First-principles data

Q: What does HSE06+D3 give for SiCl3 [R-3] (at 8 GPa)?
A: The lattice constant a is 5.633 Å, the lattice constant c is 18.52 Å, the density is 2.631 g/cm³, the mean distance to the nearest neighbour is 2.003 Å, the shortest distance from Si to its first shell of neighbours is 2.003 Å and the longest distance from Si to its first shell of neighbours is 2.003 Å.

Q: What does DFT-LDA give for γ-TiAl?
A: The volume is 15.3 Å³ per atom.

Q: What does DFT (PBEsol) give for BaSr2O3 [Immm]?
A: The volume is 19.1 Å³ per atom.

Q: What does optPBE-vdW give for GaAl2BN4 [Pm] (remark: doubtful)?
A: The hole mass (harmonic mean over directions) is 0.801 m_e.

Q: What does r2SCAN meta-GGA give for TiGaAl [P-6m2]?
A: The energy of formation is -0.36 eV per atom.

Q: What does HISS give for GeS2 [P3_121] (+0.75% biaxial strain in the (0001) plane)?
A: The volume is 23.2 Å³ per atom.
In experiments on unstrained GeS2 (I-42d), the volume is 22.88 Å³/atom (diffraction).

Task: estimate the r2SCAN meta-GGA result for SiO2 [P6322] (+3.38% shear strain between [11-20] and [1-100]).
Answer: energy relative to the unstrained cell 1.131 meV/atom and shear stress 1.095 GPa

Q: What does SevenNet-l3i5 (machine-learned potential) give for LaNiGa [C2/m]?
A: The energy of formation is -0.54 eV per atom.

Task: estimate the r2SCAN meta-GGA result for SbNbO4 [P21/c].
Answer: volume 14.0 Å³ per atom
In experiments on SbNbO4 (Pna21), the volume is 13.47 Å³/atom (diffraction).

Task: estimate the DFT-LDA result for CaBiAsO6 [P312].
Answer: elastic constant C13 61.31 GPa, elastic constant C33 120.3 GPa, elastic constant C44 49.17 GPa, Poisson's ratio (Hill average) 0.293, longitudinal speed of sound in a polycrystal 5.501 km/s and transverse speed of sound in a polycrystal 2.974 km/s

Task: estimate the r2SCAN meta-GGA result for ordered K0.5Li0.5BeAs [P-3m1].
Answer: energy of formation -0.56 eV per atom

Task: estimate the r2SCAN meta-GGA result for Cu3AuAl4 [P4/mmm].
Answer: density 7.476 g/cm³, mean distance to the nearest neighbour 2.595 Å, lattice constant a 2.915 Å, lattice constant c 12.95 Å and mean distance from the Cu site to its 8 nearest neighbours 2.570 Å

Task: estimate the PET-OMat-S (machine-learned potential) result for Rb2WOCl5 [I4mm] (+0.75% uniaxial strain along [001]).
Answer: volume 29.8 Å³ per atom

Task: estimate the MACE-MPA-0 (machine-learned potential) result for RuRh2 [Immm].
Answer: bulk modulus 312 GPa

Task: estimate the DFT (PBEsol) result for PtCo3Al4 [P4/mmm].
Answer: energy of formation -0.69 eV per atom

Task: estimate the DFT (PBEsol) result for Hf3W3Ge2Si [P-62m] (on the lattice of Ti3W3Ge2Si).
Answer: lowest optical phonon at the zone centre (negative if imaginary) 105.9 cm⁻¹

Q: What does AM05 give for LuSbO4 [P2/c]?
A: The energy of formation is -2.27 eV per atom.

Task: estimate the r2SCAN meta-GGA result for Ge2BiInTe5 [Cm].
Answer: mean electron mass 0.34 electron masses

Task: estimate the HSE06 hybrid DFT result for AlB2-type ZrB2 [P6/mmm] (-2.4% uniaxial strain along [1-100]).
Answer: lowest optical phonon at the zone centre (negative if imaginary) 464.6 cm⁻¹

Task: estimate the DFT-LDA result for YTlTeS [C2/m].
Answer: hole mass (harmonic mean over directions) 0.406 m_e

Task: estimate the r2SCAN meta-GGA result for ScRhPt2 [P4/mmm] (-2% uniaxial strain along [100]).
Answer: lattice constant c 4.025 Å, density 14.60 g/cm³, mean distance to the nearest neighbour 2.758 Å, shortest distance from Pt to its first shell of neighbours 2.758 Å, longest distance from Pt to its first shell of neighbours 2.821 Å and mean transverse strain 0.714 %

Task: estimate the HSE12s result for Mo2O3 [R-3c] (+1% uniaxial strain along [11-20]).
Answer: volume 10.2 Å³ per atom

Q: What does r2SCAN meta-GGA give for Cs3AgO2 [Ibam]?
A: The volume is 29.3 Å³ per atom.

Q: What does PET-OMAD-S (machine-learned potential) give for ordered Sc0.5Ga0.5N [Cmmm]?
A: The volume is 10.4 Å³ per atom.

Task: estimate the r2SCAN meta-GGA result for MoAlC [P4/nmm] (on the lattice of NbAlC).
Answer: mean distance to the nearest neighbour 2.032 Å and mean distance from the Mo site to its 5 nearest neighbours 2.212 Å

Task: estimate the r²SCAN+SOC result for Ca2TlInBr5Cl [P1].
Answer: volume 34.2 Å³ per atom

Task: estimate the DFT (PBEsol) result for Ag2In [Cmcm] (+0.75% biaxial strain in the (001) plane) (remark: doubtful: the k-mesh, or the interpolation on it, may be too coarse).
Answer: lowest optical phonon at the zone centre (negative if imaginary) 66.27 cm⁻¹

Task: estimate the PET-OMat-S (machine-learned potential) result for BaMgAu2 [R-3m].
Answer: energy of formation -0.68 eV per atom

Task: estimate the DFT-LDA result for WHfMoO6 [P312].
Answer: density of states within about 0.2 eV of the Fermi level 0.599 states/eV per atom and largest spin moment on one atom 0.000 μB

Q: What does DFT-LDA give for ZrTi2SnS8 [P2/m] (-0.75% biaxial strain in the (001) plane)?
A: The density of states within about 0.4 eV of the Fermi level is 0.179 states/eV per atom.

Task: estimate the DFT (PBEsol) result for Ni5Al3 [Cmmm] (+3% biaxial strain in the (010) plane).
Answer: lowest optical phonon at the zone centre (negative if imaginary) 107.4 cm⁻¹

Q: What does DFT (PBEsol) give for ordered MgS0.4Se0.6 [Imm2]?
A: The hole mass (harmonic mean over directions) is 0.898 m_e, the shear modulus (Hill average) is 16.18 GPa, the Young's modulus (Hill average) is 43.94 GPa, the Poisson's ratio (Hill average) is 0.357 and the longitudinal speed of sound in a polycrystal is 5.061 km/s.